{"formula": "RuVCN", "sg": "P3m1, #156", "xc": "r2SCAN", "average volume per atom [A^3/atom]": 9.3}
{"formula": "ordered W0.5Mo0.5Se2", "case": "two-dimensional crystal, +1.6% biaxial strain in its plane", "xc": "r2SCAN", "theoretical band-gap energy [eV]": 1.42}
{"formula": "tantalum oxide (Ta2O5)", "sg": "I4/mmm, #139", "experimental value": "Ta2O5 (Amm2): band gap 4.0 eV (powder, diffuse reflectance)", "xc": "PBE0@PBE", "theoretical minimum vertical band gap [eV]": 4.099}
{"formula": "erbium cobalt silicide (ErCo6Si6)", "sg": "P6/mmm, #191", "xc": "PBE", "unit-cell edge length a [Å]": 4.931, "unit-cell edge length c [Å]": 7.600}
{"formula": "SiO2", "sg": "Ima2, #46", "case": "+1% biaxial strain in the (001) plane", "experimental value": "unstrained SiO2 (amorphous, fused silica): band gap 8.7 eV", "xc": "PBE+D3", "theoretical band-gap energy [eV]": 5.62}
{"formula": "MoReS3Se", "sg": "P3m1, #156", "xc": "TPSS", "density of states N(E) averaged over approximately E_F ± 0.4 eV [states/eV per atom]": 0.427, "degree of spin polarisation around E_F [%]": 9.15, "largest on-site spin moment [μB]": 0.357}
{"formula": "lead cadmium sulfide (Pb2CdS3)", "sg": "P-3m1, #164", "xc": "PBE", "minimum optical phonon frequency ω_min at the Γ point (imaginary modes negative) [1/cm]": 44.93}
{"formula": "CsCl-type CsAu", "sg": "Pm-3m, #221", "case": "at 4 GPa", "xc": "r2SCAN", "harmonic average of the effective mass of holes over crystal directions [m_0]": 0.114}
{"formula": "ScIn7N8", "sg": "C2/m", "xc": "PBE", "distance from nitrogen to the closest atom in its first coordination shell [Å]": 2.288, "maximum first-shell bond length around nitrogen [Å]": 2.370}
{"formula": "double perovskite MgPb2TeO6", "sg": "Fm-3m, #225", "xc": "AM05", "remark": "doubtful", "harmonic average of the effective mass of holes over crystal directions [m_0]": 1.512}
{"formula": "LaHgAl3 intermetallic", "sg": "I4mm, #107", "xc": "PBE", "bulk modulus B_0 [GPa]": 71}
{"formula": "ordered CdS0.5Se0.5", "sg": "R3m, #160", "xc": "PBE", "ρ_calc [g/cm3]": 4.995, "average distance from each atom to its closest neighbor [Å]": 2.607, "unit-cell edge length a [Å]": 4.288, "unit-cell edge length c [Å]": 42.06, "average distance from the Cd site to its 4 nearest neighbors [Å]": 2.628}
{"formula": "SiPS3", "case": "two-dimensional crystal", "xc": "PBE", "E_vac − E_CBM [eV]": 4.01}
{"formula": "ordered Al0.5In0.5N", "sg": "P4/mmm, #123", "case": "on the lattice of ScInN2", "xc": "PET-MAD-S 1.6 (machine-learned potential)", "elastic constant C44 [GPa]": 168.6, "Poisson's ratio from the Hill-averaged bulk and shear moduli": 0.228, "longitudinal sound velocity v_l (polycrystalline) [km/s]": 6.386, "aggregate shear-wave velocity V_S [km/s]": 3.793, "Θ_D (elastic) [K]": 546.5}
{"formula": "PdAuSn6Bi2", "sg": "P2", "case": "+1.2% biaxial strain in the (100) plane", "xc": "PBEsol", "strain energy [meV atom⁻¹]": 1.610, "avg. in-plane stress (+ = tension) [GPa]": 0.953}
{"formula": "palladium mercury phosphide (PdHgP4)", "sg": "Pc, #7", "xc": "PET-MAD-S 1.6 (machine-learned potential)", "remark": "without LO-TO splitting", "highest phonon wavenumber at q = 0 (without LO–TO splitting) [1/cm]": 443}
{"formula": "In2AgSn intermetallic", "sg": "P4/mmm, #123", "xc": "PET-OMat-S (machine-learned potential)", "Hill shear modulus [GPa]": 8.18, "Young's modulus (Voigt–Reuss–Hill average) [GPa]": 23.17, "elastic constant C11 [GPa]": 68.46, "elastic constant C12 [GPa]": 32.56, "elastic constant C13 [GPa]": 34.15, "elastic constant C33 [GPa]": 72.94}
{"formula": "titanium gallium aluminum antimonide (TiGaAl2Sb4)", "sg": "P-4m2, #115", "xc": "PBE", "formation energy from the elements [eV per atom]": -0.04}
{"formula": "ordered InAs0.25Sb0.75", "sg": "Cm, #8", "xc": "PBEsol", "ρ_calc [g/cm3]": 5.664, "average distance from each atom to its closest neighbor [Å]": 2.731, "unit-cell edge length a [Å]": 15.03, "unit-cell edge length b [Å]": 4.535, "unit-cell edge length c [Å]": 7.856, "interaxial angle β in the conventional cell [degrees]": 100.1}
{"formula": "La2O2Te", "sg": "I4/mmm", "xc": "MS2", "remark": "doubtful: it includes the strain energy of another functional's geometry", "formation energy from the elements [eV per atom]": -3.19}
{"formula": "TiCrCo4 intermetallic", "sg": "F-43m, #216", "case": "-2.25% biaxial strain in the (001) plane, other dimensions held", "xc": "PBE", "density of states N(E) averaged over approximately E_F ± 0.2 eV [states/eV per atom]": 1.378, "degree of spin polarisation around E_F [%]": -16.96, "largest on-site spin moment [μB]": 2.182, "strain energy [meV atom⁻¹]": 14.55, "avg. in-plane stress (+ = tension) [GPa]": -9.242}
{"formula": "PdInAl", "sg": "F-43m", "xc": "PBE", "bulk modulus B_0 [GPa]": 92}
{"formula": "Sc2GaN3", "sg": "Immm", "xc": "PBE", "minimum optical phonon frequency ω_min at the Γ point (imaginary modes negative) [1/cm]": 74.44, "mean electronic dielectric constant ε_∞": 9.854, "long-wavelength index of refraction (isotropic average)": 3.139}
{"formula": "TiSnSi2O8", "sg": "P3, #143", "case": "P3 order with 88% unlike pairs", "xc": "MACE-MPA-0 (machine-learned potential)", "formation energy from the elements [eV per atom]": -2.63}
{"formula": "NiPd intermetallic", "sg": "Pm-3m, #221", "case": "at 1.5 GPa", "xc": "PBEsol", "average volume per atom [A^3/atom]": 12.5}
{"formula": "Ga2TeSe", "sg": "R3m", "experimental value": "GaTe0.5Se0.5 (alloy, monoclinic, C2/m): band gap 1.8 eV (nanostructure, photoluminescence)", "xc": "r2SCANh", "remark": "doubtful: the step to a band edge, which was taken from another method's bands, may not hold here", "theoretical band-gap energy [eV]": 0.92}
{"formula": "GdCoGe", "sg": "Pnma", "xc": "PBE+U", "unit-cell edge length a [Å]": 7.056, "unit-cell edge length b [Å]": 4.306, "unit-cell edge length c [Å]": 7.103}
{"formula": "MoSeTe", "sg": "Pm, #6", "xc": "PBEsol", "remark": "doubtful: it includes the strain energy of another functional's geometry", "formation energy from the elements [eV per atom]": -0.38}
{"formula": "SbGa4AlN6", "sg": "P3m1, #156", "xc": "PET-MAD-S 1.6 (machine-learned potential)", "formation energy from the elements [eV per atom]": -0.52}
{"formula": "indium scandium oxide (In3ScO6)", "sg": "R3, #146", "case": "on the lattice of In3GaO6", "xc": "PBE", "average distance from each atom to its closest neighbor [Å]": 2.093, "average distance from the Sc site to its 6 nearest neighbors [Å]": 2.118}
{"formula": "magnesium cadmium mercury telluride (Mg2CdHg2Te5)", "sg": "I-4m2, #119", "case": "-1.5% biaxial strain in the (110) plane", "xc": "PBE", "electron effective mass [m_0]": 0.07}
{"formula": "ordered Ga0.4Al0.6P", "sg": "Imm2, #44", "xc": "LDA", "theoretical band-gap energy [eV]": 1.47}